Computed values

| compound | space group | system | theory | remark | result | measured |
|---|---|---|---|---|---|---|
| Cs2MoF5 | P4/mmm | - | r2SCAN | - | mean atomic volume 23 Å3/atom | - |
| KAlSe2 | I4/mcm | -2.4% biaxial strain in the (001) plane | revTPSS | - | mean atomic volume 25 Å3/atom | - |
| Mg4La4BiAs3O2 | Amm2 | - | optPBE-vdW | - | ΔEf -1.5 eV/atom | - |
| La4Ag2PbGa | R-3m | +2.4% uniaxial strain along [11-20] | r2SCAN | - | mean atomic volume 29 Å3/atom | - |
| LaGdNi4Ga2 | P-6m2 | at 8 GPa | HSE06 | - | theoretical bandgap energy 0.0 eV | - |
| Au2CdGeS3Se | Cm | - | HSE06 | - | ΔEf -0.3 eV/atom | - |
| Zr5Al3 | I4/mcm | -2.25% uniaxial strain along [001] | r2SCAN | - | lattice parameter a 11.12 Å; c-axis length 5.268 Å; calculated density 5.477 g/cc; mean nearest-neighbour distance 2.829 Å; minimum distance from Al to its nearest neighbors 2.634 Å; longest Al bond length in the first coordination shell 3.090 Å | unstrained Zr5Al3 (W5Si3 type, I4/mcm): a = 11.049, c = 5.396 Å; unstrained Zr5Al3 (phase not stated): density 5.392 g/cm³ (X-ray density) |
| RhCo2Pt2Al5 | P4/mmm | - | PBEsol | - | compression modulus 198 GPa | - |
| Fe7Sn7F34 | C2/m | - | MACE-MPA-0 (machine-learned potential) | not the ground state | mean atomic volume 15 Å3/atom | - |
| InAlPBi | P3m1 | on the lattice of InAlPSb | SevenNet-l3i5 (machine-learned potential) | - | compression modulus 55 GPa | - |
| CoPtRu2Si5 | P3m1 | on the lattice of CoPtNi2Si5 | r2SCAN+rVV10 | - | electronic density of states near the Fermi level (within about 0.2 eV) 0.525 states/eV per atom | - |
| OsO4 | I-42m | at 2 GPa | r2SCAN+D3(BJ) | - | directional harmonic mean hole mass ⟨1/mh*⟩⁻¹ 3.671 mₑ | - |
| K2NiF4-type Rb2ZnF4 | I4/mmm | - | DD-PBE0 | - | theoretical bandgap energy 9.6 eV | - |
| Hf5Ga4 | P6_3/mcm | on the lattice of Hf5Al4 | MACE-MPA-0 (machine-learned potential) | - | Hill shear modulus 54.21 GPa; E_Hill 137.4 GPa; C11 180.7 GPa; C12 74.13 GPa; C13 48.92 GPa; C33 183.5 GPa | - |
| Ce2HfO6 | P-3m1 | -2% uniaxial strain along [0001] | LDA | - | mean atomic volume 12 Å3/atom | - |
| Fe3S4 (triiron tetrasulfide) | R-3m | - | rVV10 | - | largest local magnetic moment (spin contribution) 2.709 μ_B | Fe3S4 (Fd-3m): ordered moment 3 μB (for Fe, 10 K, neutron powder diffraction) |
| Fe3Al2Ga | P-3m1 | - | HSE06 | - | theoretical bandgap energy 0.0 eV | - |
| NiCu4Al2 | R-3m | +1.6% uniaxial strain along [11-20] | SevenNet-l3i5 (machine-learned potential) | - | strain energy 0.918 meV per atom; longitudinal stress in uniaxial tension (+) or compression (−) 1.396 GPa | - |
| Mg4SSe2Te | I-42m | - | r2SCAN | - | mean atomic volume 27 Å3/atom | - |
| HfFeH | Pmma | - | SevenNet-l3i5 (machine-learned potential) | - | lowest optical-branch frequency at the BZ center (negative for an imaginary mode) 91.53 cm^-1 | - |
| TaRu2Al5 | I4/mmm | - | AM05 | - | electronic density of states near the Fermi level (within about 0.2 eV) 0.625 states/eV per atom | - |
| CeCoSb2 | P4/nmm | - | mBEEF | - | total magnetic moment per atom 0.5 μB/atom | - |
| Na4Y2ScInS8 | C2/m | +2% biaxial strain in the (100) plane | PET-OMat-S+D3(BJ) (machine-learned potential) | - | mean atomic volume 22 Å3/atom | - |
| C2H6N4Se2 | P2_1/c | - | HSE06+D3 | - | theoretical Eg (direct) 2.189 eV | - |
| Hg2Be3S4Se | I-4m2 | - | r2SCAN | - | theoretical Eg (direct) 1.709 eV | - |
| NbPt | Pnma | on the lattice of NbCo | PET-OMat-S (machine-learned potential) | - | compression modulus 463 GPa | - |
| YAgSSe | P2_1 | at 6 GPa | PBEsol | - | mean atomic volume 20 Å3/atom | - |
| RbBe4As3 | P4/mmm | on the lattice of CsBe4As3 | AM05 | - | CBM effective mass 0.39 mₑ | - |
| CsRbAg2Br6 | P4/mmm | P4/mmm order with 67% unlike pairs | HSE06 | - | theoretical bandgap energy 0.0 eV | - |
| Ir2ZnGa | Fm-3m | - | PBEsol | - | C44 124.2 GPa; isotropic Poisson ratio (VRH) 0.311; polycrystalline longitudinal sound velocity 4.978 km/s; shear sound speed (polycrystalline) 2.607 km/s; Debye characteristic temperature from elastic data 364.2 K | - |
| NaScS2 | P6_3/mmc | - | PBEsol | - | theoretical bandgap energy 1.5 eV | - |
| TaSi7C8 | P3m1 | - | PET-OMat-S (machine-learned potential) | without LO-TO splitting | maximum zone-center phonon frequency (no LO-TO splitting) 887 cm^-1 | - |